Calculated properties

Task: estimate the DFT (PBEsol) result for the Nb2CSb MAX phase(11-20) surface (P63/mmc) (6.6 Å film).
Answer: calculated E_g 0.0 eV

Q: What does GLLB-SC give for ordered In0.5Ga0.5Se (P63mc)?
A: The calculated E_g is 1.0 eV.

Q: What does DFT (PBEsol) give for the (10-10) surface of ScNbInC (P63mc) (5.6 Å film)?
A: The calculated E_g is 0.0 eV.

Task: estimate the DFT (PBEsol) result for the (11-20) surface of Ru2RhCo2 (R3m) (7.8 Å film).
Answer: calculated E_g 0.0 eV

Q: What does DFT (r2SCAN) give for PtNiGe (Pmmn)?
A: The calculated E_g is 0.0 eV.

Task: estimate the DFT (PBE) result for the Ta2NbC2Si(110) surface (I4mm) (8.7 Å film).
Answer: calculated E_g 0.0 eV

Q: What does r2SCAN+D3(BJ) give for BiSbSeTe2 (R3m)?
A: The calculated E_g is 0.4 eV.

Q: What does DFT (PBE) give for ordered Ta1.5Nb0.5O5 (Pm)?
A: The calculated E_g is 2.0 eV.

In the lab, bulk PbSe0.5Te0.5 (alloy, Fm-3m) shows a band gap of 0.3 eV (300 K, optical gap).
Q: What does DFT (PBE) give for the (11-20) surface of Pb2SeTe (R-3m) (9.0 Å film)?
A: The calculated E_g is 1.0 eV.

Measurements on bulk InSe (ε and β) find a band gap of 1.25 eV (298 K, direct, approximate).
Q: What does DFT (PBE) give for the rocksalt InSe(110) surface (Fm-3m) (4.2 Å film)?
A: The calculated E_g is 0.0 eV.

Q: What does HSE06@PBE give for the CaZrS3(010) surface (Pnma) (5.5 Å film)?
A: The calculated E_g is 2.9 eV.

Measurements on bulk C (diamond, Fd-3m) find a band gap of 5.33 eV (indirect).
Task: estimate the PBE+D3 result for the C(110) surface (Fd-3m) (18.9 Å film, hydrogen-capped).
Answer: calculated E_g 1.9 eV

As measured, bulk CuSbS2 (Pnma) has a band gap of 1.5 eV.
Task: estimate the r2SCAN+D3(BJ) result for the chalcostibite CuSbS2(100) surface (9.2 Å film).
Answer: calculated E_g 0.4 eV

In the lab, MgSe (zinc blende, F-43m) shows a band gap of 4.05 eV (300 K).
Q: What does HSE06@PBE give for wurtzite MgSe (P63mc)?
A: The calculated E_g is 3.6 eV.

Task: estimate the DFT (PBE) result for K5Sr2Sb3 (I4/mmm).
Answer: calculated E_g 0.6 eV

Task: estimate the r2SCAN+D4 result for the ordered Mg0.2Zn0.8S(100) surface (Imm2) (5.7 Å film).
Answer: calculated E_g 3.1 eV

Task: estimate the DFT (PBE) result for TiMo (Cmme).
Answer: calculated E_g 0.0 eV

Q: What does DFT (r2SCAN) give for Ta4MoWC2N4 (Cm)?
A: The calculated E_g is 0.0 eV.

Q: What does HSE06@PBE give for the Al4GeO8(001) surface (C2/m) (15.2 Å film)?
A: The calculated E_g is 3.9 eV.

Q: What does DFT (PBEsol) give for the WRuO4(010) surface (Cmmm) (10.2 Å film)?
A: The calculated E_g is 0.0 eV.

Measurements on bulk HfO2 (amorphous) find a band gap of 5.7 eV (electron energy loss spectroscopy).
Task: estimate the HSEsol result for the (100) surface of HfO2 (Pca21) (10.4 Å film) (remark: doubtful: the cells may differ in a second way, such as a distortion that only some of them made, so their differences needn't come from the stated change).
Answer: calculated E_g 5.7 eV

Task: estimate the HSE06@PBE result for ZnCd2Te3 (Cm).
Answer: calculated E_g 1.6 eV

Task: estimate the HSE06@PBE result for In4AlP3As2 (Cm).
Answer: calculated E_g 1.3 eV

Task: estimate the r2SCAN+D4 result for the Cd3MgZn2O6(10-10) surface (P31m) (10.1 Å film).
Answer: calculated E_g 1.3 eV

Task: estimate the WC result for the SnGe5(010) surface (Imm2) (6.2 Å film, hydrogen-capped).
Answer: calculated E_g 0.7 eV

Task: estimate the rSCAN result for LiCa4GaAs4 (Cm).
Answer: calculated E_g 0.5 eV

Task: estimate the B3LYP result for Al2Ga2SbAs3 (Cmm2).
Answer: calculated E_g 1.7 eV

Task: estimate the HSE06@PBE result for a 2D slab of GaBiSb6Se4Te8.
Answer: calculated E_g 0.7 eV

Measurements on CaCl2 (Pnnm) find a band gap of 10.5 eV (single crystal, XPS and quantum yield).
Task: estimate the HSE06@PBE result for CaCl2 (Fm-3m).
Answer: calculated E_g 6.4 eV

Task: estimate the hybrid DFT (HSE06) result for ordered LiCl0.75Br0.25 (R-3m).
Answer: calculated E_g 6.3 eV

Q: What does PBE0@PBE give for the ordered Mg0.5Zn0.5Se(11-20) surface (P3m1) (10.4 Å film)?
A: The calculated E_g is 4.0 eV.

In the lab, bulk Mn3Ir (L12 (AuCu3 type), Pm-3m) shows a band gap of 0 eV (metallic, no gap).
Task: estimate the WC result for the Mn3Ir(10-10) surface (P63/mmc) (8.8 Å film) (remark: doubtful).
Answer: calculated E_g 0.0 eV